Calculated properties

We ran optB88-vdW//rev-vdW-DF2 on the reaction SiCl3CH2CHCH2* → CH2CHCH2* + SiCl3* on Ni/Si-terminated NiSi(010) (axes b < a < c) (remark: the same calculation in rev-vdW-DF2 missed its lab check; DFT didn't follow the whole path) and found that its reaction barrier measured from the adsorbed reactant is 1.02 eV and its transition-state energy referenced to the vapour-phase reactant is -1.09 eV. We ran G0W0@ωB97X-D3(BJ)//ωB97X-D3(BJ) on gaseous BH2F (name: fluoroborane) and found that its electron binding energy of occupied level 1, numbered downward from the highest with degenerate levels taken together is 12.9 eV, its electron binding energy of occupied level 2, numbered downward from the highest with degenerate levels taken together is 16.4 eV, its electron binding energy of occupied level 3, numbered downward from the highest with degenerate levels taken together is 16.7 eV, its electron binding energy of occupied level 4, numbered downward from the highest with degenerate levels taken together is 17.3 eV and its electron binding energy of occupied level 5, numbered downward from the highest with degenerate levels taken together is 19.9 eV. When the etch step (*Ge)2(*GeH)SiH + H2O2(g) → (*Ge)(*GeH)SiH(OH) + *Ge(OH) (H2O2 breaking the Si-Ge back bond) on H-terminated Si₀.₅Ge₀.₅(100)-(2×1) with one H per dimer atom (reacting Si: initial d(Si-H) = 1.49 Å, d(Si-Ge) = 2.38, 2.39, 2.45 Å, 2.39 Å bond broken, 1.22 nm² supercell) is calculated with r2SCAN+rVV10 (remark: its k-points omit Γ, so the gap may be too wide; one random arrangement of the alloy), the calculated E_gap (thin slab, incl. surface states, before reaction) is 1.68 eV and the calculated E_LUMO − E_HOMO of the reacted thin slab (surface states counted, any gas product removed) is 1.78 eV. When an O atom (neighbours Zn at 2.02 Å (which has 5 O), Zn at 2.06 Å (4 O), In at 2.38 Å (6 O), In at 2.41 Å (6 O), In at 2.42 Å (6 O)) in In-Zn-O in the amorphous phase (In:Zn at. ratio 1:2) (no defects, quench #4) is calculated with r2SCAN ΔSCF (remark: not checked against measurements; a learned potential made the glass), the O 1s core-level shift (CLS) from the mean O binding energy in the pristine film is 0.00 eV. When the product complex of the gas-phase reaction Mo(N(CH3)2)4 + C6H5OH → Mo(OC6H5)(N(CH3)2)3 + HN(CH3)2 (singlet; second reactant: a molecular model of a phenolic hydroxyl; surface modeled: an oxidised carbon mask, or a resist) is calculated with ωB97X-D3(BJ), the Mo-N internuclear distance for the bond broken in going from reactants to products is 2.48 angstrom, the Mayer bond order for the molybdenum–nitrogen bond that undergoes cleavage in the reaction is 0.26, the H-O internuclear distance for the bond broken in going from reactants to products is 2.09 angstrom, the Mayer bond order for the hydrogen–oxygen bond that undergoes cleavage in the reaction is 0.00, the r(Mo–O) for the bond made in the reaction is 2.00 angstrom and the Mayer bond order of the new Mo–O bond made by the reaction is 0.66. We ran B3LYP-D4/C-PCM on the aqueous cleavage of the Si-As bond of SiH2(OH)-AsH2 (a cluster model of arsenic-doped silicon) by OH⁻ with N(CH3)4⁺ (1 M pre-complexed etchant, +3 explicit H2O, associative route) (remark: this method missed its lab check) and found that its Gibbs free energy increase at 25 °C between the two points that define the ωB97M-V barrier is 70.9 kJ mol⁻¹. We ran PBE0-D3(BJ)//ωB97X-D3(BJ) on the product complex of the gas-phase ligand exchange Rh(C2H5)Cl2 + Zn(C2H5)2 → Rh(C2H5)2Cl + Zn(C2H5)Cl (singlet) (remark: not checked against measurements; a ground state's spin is unsure) and found that its H − H(separated reactants) at 298 K is -243.7 kJ mol⁻¹. We ran r2SCAN with semicore states on an O atom (bonded to 2 Ga and 1 Zn at 1.80 to 1.94 Å) in a-InGaZnO (In:Ga:Zn = 1:2:1) (no defects, quench #5) (remark: such values missed their lab check; a learned potential made the glass) and found that its ¹⁷O quadrupole coupling constant (C_Q) is 4.96 MHz. When the reaction O-Mn(C5H5)* + H2O → O-Mn(OH)* + CpH (co-reactant's ligand exchange; following O-H* + MnCp2 → O-Mn(C5H5)* + CpH; the grafted Mn is bonded to one O and one OH of the surface) on silanol-terminated SiO₂(101) in the α-cristobalite structure, αOH = 4.9 OH/nm² (single silanols only) (A = 1.63 nm² per surface cell) is calculated with r2SCAN+rVV10 (remark: the reference surface isn't in its lowest form; the reference surface relaxed to a lower form), the net charge of the reacting Mn atom from Bader analysis of the transition state is 1.48 e, the net charge of the reacting O atom from Bader analysis of the transition state is -1.22 e and the net charge of the reacting H atom from Bader analysis of the transition state is 0.41 e. We ran r2SCAN+rVV10//rev-vdW-DF2 on the reaction SiH3N(CH3)2* → SiH2N(CH3)2* + H* on Si-terminated PtSi(011) (axes b < a < c) precovered with 15.8 Si per nm² (1.58 nm² cell) (remark: the same calculation in rev-vdW-DF2 missed its lab check on clean surfaces' barriers; the surface itself rearranges; the search may have missed a lower arrangement of the layer; it binds differently on the clean surface) and found that its coverage-induced shift of the transition-state energy from its clean-surface value, both relative to the gas phase is 0.88 eV. When a Ce_Ga center in zinc-blende gallium(III) phosphide (space group F4̄3m) is calculated with HSE06, the distance between Ce and its nearest neighbor P in the +1 charge state is 2.65 angstrom, the off-centre displacement of the Ce atom at charge +1 is 0.90 angstrom, the distance between Ce and its nearest neighbor P in the 0 charge state is 2.63 angstrom and the off-centre displacement of the Ce atom at charge 0 is 0.98 angstrom. When a Mo atom (in ClMoO2; bonded to 2 O and Cl, and to 2 O of the surface) of reacted MoO2Cl2 (split into ClMoO2 (on O and Zr) and Cl (on Zr)) on clean m-ZrO₂(001) (surface concentration Γ = 0.93 nm⁻²) is calculated with r2SCAN ΔSCF on r2SCAN+rVV10 geometries (remark: not checked against measurements; the surface is metastable, as it has a lower form; other products may be lower; less sure for a transition metal in a compound), the initial-state term of the Mo 3d5/2 BE shift against Mo with bonds to 2 O and 2 Cl in MoO₂Cl₂ vapour is 0.67 eV. When the band of the O-H stretch of hydrogen-bonded OH bonded to Ga and Hf (one mode per cell) at the reacting site after the step O-HfCl3* + H2O → O-HfCl2(OH)* + HCl (earlier: HfCl4 binds at O-H and loses Cl as HCl) on amorphous InGaZnO₄ with 6.9 OH/nm² (in-plane cell area of 1.2 nm²) is calculated with r2SCAN+rVV10 (remark: such values missed their lab check in r2SCAN+rVV10; one small patch, and a learned potential made the glass; other bonds also changed, which the equation doesn't show; the product may have lower forms; rough for a hydrogen-bonded group), the anharmonic frequency (Morse estimate) is 3363 cm⁻¹. We ran PBE0-D3(BJ) on a saddle from the learned potential OrbMol-v2 on the gas-phase ligand exchange Pt(CH₃)₂(1,5-cyclooctadiene) + AlH(CH₃)₂ → PtH(CH₃)(1,5-cyclooctadiene) + Al(CH₃)₃ (cod: 1,5-cyclooctadiene) (remark: not checked against measurements; DFT didn't confirm this saddle) and found that its electronic energy of the transition state for step 2 of 2 on the singlet pathway relative to the separated reactants is -81.1 kJ mol⁻¹. We ran B2GP-PLYP-D3(BJ)//ωB97X-D3(BJ) on the gas-phase dissociation La(NH2)(OiPr)2 → La(NH2)(OiPr) + OiPr (remark: not checked against measurements) and found that its BDE at 0 K is 4.78 eV. When the reaction Ga(CH3)3(g) → Ga(CH3)2* + CH3* (dissociative adsorption; Ga(CH3)2 goes to the Bi atom and CH3 to the Ga atom) at two bonded surface atoms (bare Ga and bare Bi) on adsorbate-free GaAs(110) (A = 1.35 nm² per surface cell) is calculated with transition-state theory on rev-vdW-DF2//r2SCAN+rVV10 (remark: r2SCAN+rVV10 missed its lab check on barriers; a barrierless path may exist), the log₁₀ of the rate of crossing the barrier from the gas, per free site, in s⁻¹, at p = 1 Torr and T = 400 °C is 0.5, the log₁₀ of the rate of crossing the barrier from the gas, per free site, in s⁻¹, at p = 1 Torr and T = 550 °C is 0.4 and the log₁₀ of the rate of crossing the barrier from the gas, per free site, in s⁻¹, at p = 1 Torr and T = 700 °C is 0.4. We ran PBEsol on monoclinic (P21/c) HfO₂ with Al on 3.12% and Sc on 3.12% of cation sites and compensating vacancies on 1.56% of O sites (0 GPa, Hf₃₀AlScO₆₃ quasirandom supercell, single configuration) and found that its mean strain-clamped static permittivity, electronic plus ionic is 18.5, its minimum principal value of the static relative permittivity tensor at fixed strain is 15.6, its intermediate principal component of the static permittivity tensor (clamped) is 19.3 and its largest principal static dielectric constant at fixed strain is 20.4. When Sn diffusion in bulk hcp Ru is calculated with PBEsol (remark: the same calculation in r2SCAN missed its lab check), the substitutional Sn energy relative to the most stable Sn site there is 0.00 eV and the ΔE(Sn_Ru–V_Ru) vs. the lowest-energy Sn configuration there is 2.44 eV. We ran DD-r2SCAN on the Ti_Hf-Liᵢ complex in monoclinic hafnium dioxide (spin magnetic moments of 1 and 0 μB in charge states +2 and +1, respectively) (remark: the same atoms are lower as another defect; the host itself traps this carrier about as well) and found that its (+2/+1) double donor level above the valence band is 0.74 eV and its (+2/+1) double donor level below the conduction band is 5.84 eV. When a single Al adatom at an A step (with a square microfacet), with W in every second site of its edge, of Al(111) is calculated with PBEsol (remark: the same calculation in r2SCAN+rVV10 missed its lab check on barriers; the adatom is metastable, as it's lower once it enters or rearranges the surface; the added element's arrangement is assumed), the hop barrier on the terrace at the top of the step is 0.201 eV and the additional step-edge barrier for exchange descent, taken as descent saddle energy minus terrace saddle energy is -0.091 eV. We ran PBEsol on r2SCAN geometries on Mg substituting for Ta in amorphous Ta₇₅Si₂₅ (sample mean, one value per site) (remark: not checked against measurements; a learned potential made the glass; some hops end in hardly any well; sites were chosen for an easy hop of the host's atom) and found that its Em (hop into adjacent Ta vacancy) is 0.13 eV and its Ea(vacancy hop) − Ea(Ta self-hop), from barrier difference minus vacancy binding is -0.67 eV. When La on Zr's site in ZrSiO4 (space group I41/amd) (net spin 1 μB at charge 0 and 0 μB at charge -1) is calculated with r2SCAN (remark: depends on the cell's size; less sure for a partly filled level), the mass-weighted lattice relaxation ΔQ between the 0 and -1 charge states is 0.41 amu^½ Å and the maximum ionic displacement between the 0 and -1 charge states is 0.01 angstrom. We ran HSE06 on an Au_C center in diamond (carbon) (charge -1, spin 1, about C3v symmetry, nucleus: C with 4 C at 1.48 to 1.57 Å, 2.55 Å from the atom with the most spin, mean of 3 alike) and found that its ¹³C Fermi contact term a is 5.34 MHz, its b(¹³C) (where A∥ = a + 2b) is 0.74 MHz, its site spin magnetisation (Voronoi-cell integration) is 0.015 electrons, its site-projected net spin of s character (PAW sphere) is 0.001 electrons and its integrated p spin density inside the atomic PAW sphere is 0.004 electrons. When IrTa (space group Pmma) is calculated with RPBE (remark: the lattice has imaginary phonons at 295 K in one or more functionals), the a is 13.9215 angstrom, the unit-cell parameter b is 2.8911 angstrom and the lattice constant c is 4.8799 angstrom. Measurements on it find a = 13.661, b = 2.83, c = 4.803 Å (diffraction, on the paper's own axes).